Simulation summary

compound  symmetry  method  remark  result  experiment
rhombohedral CaV₄O₈  R-3m  revPBE  -  magnetic moment 0.40 Bohr magnetons per atom  -
B2 TiPt  Pm-3m  DFT-r2SCAN  -  volume per atom 15.8 Å³ per atom  volume = 16.26 Å³/atom (diffraction)
rock-salt YSb  Fm-3m  SevenNet-l3i5 (machine-learned potential)  without LO-TO splitting  highest-frequency Γ mode without LO–TO splitting 121 cm⁻¹  -
tetragonal ZrTaC₂  P4/mmm  DFT-PBE  -  formation energy from the elements -0.80 eV/atom  -